First-principles data

Compound  Symmetry  Case  Functional  Remark  Result  experiment
Na2LaTlI6  R3, #146  2 GPa  HSE06  -  calculated minimum direct energy gap 3.843 eV  -
RhZnSn  F-43m, #216  -  rev-vdW-DF2  -  ΔEf -0.28 eV per atom  -
AgPbCl3  Pm, #6  -  SevenNet-0 (machine-learned potential)  -  ΔEf -0.94 eV per atom  -
TiOsIrAl  F-43m, #216  -  PBEsol  doubtful: the gap is so narrow that the bands may be crossed or inverted  calculated minimum direct energy gap 0.611 eV  -
CaCdYZn  P4mm, #99  -  LDA  -  ΔEf -0.35 eV per atom  -
Ga2SSe2  Imm2, #44  -  M06  -  calculated Eg 3.03 eV  -
Ca3LaPd2Zn4  C2  -  HISS  -  calculated Eg 0.00 eV  -
Na2InScSeS3  Pm, #6  -  MACE-MPA-0 (machine-learned potential)  without LO-TO splitting  ω_max(Γ) 280 cm-1  -
Au3Zn  P-6m2  -  r2SCAN  -  theoretical density 16.24 g cm⁻³; average nearest-neighbor distance ⟨dNN⟩ 2.738 Å; a-axis length 2.943 Å; c-axis length 8.947 Å; mean bond length between the Au site and its 12 nearest neighbours 2.900 Å  -
CdHg6Te7  R3m, #160  -  r2SCAN  without LO-TO splitting  ω_max(Γ) 147 cm-1  -
BaCd2C3N6  C2/m, #12  -  PBEsol  -  harmonic mean of the directional hole effective masses 0.918 m₀; VRH shear modulus G 19.96 GPa; polycrystalline Young's modulus (Hill) 55.15 GPa; highest Γ-point phonon frequency of the simulation cell 2040 cm-1; enthalpy of mixing ΔH_mix from the R-3m end members CdCN2 and BaCN2 8.817 meV per atom; Poisson's ratio νH in the Hill approximation 0.382  -
ZrPbS3Se  Cmc21  -  HSE06+D3(BJ)  -  ΔEf -1.05 eV per atom  -
Sr2IrH5  I4mm, #107  ε_[001] = +3.6%, uniaxial  HSE06  without LO-TO splitting  ω_max(Γ) 2001 cm-1  -
B2 NiMn  Pm-3m  +3% uniaxial strain along [001]  MEAM (force field)  -  atomic volume 11.6 Å³/atom  unstrained NiMn (Pm-3m): volume = 13.23 Å³/atom (diffraction)
Cu4MnSe4  I-42m, #121  16 GPa  PET-OMat-S (machine-learned potential)  -  minimum optical phonon frequency ω_min at the Γ point (imaginary modes negative) 34.56 cm-1  -
MgHgZnS3  Cm  -  r2SCAN  -  mean bond length between the S site and its 4 nearest neighbours 2.451 Å  -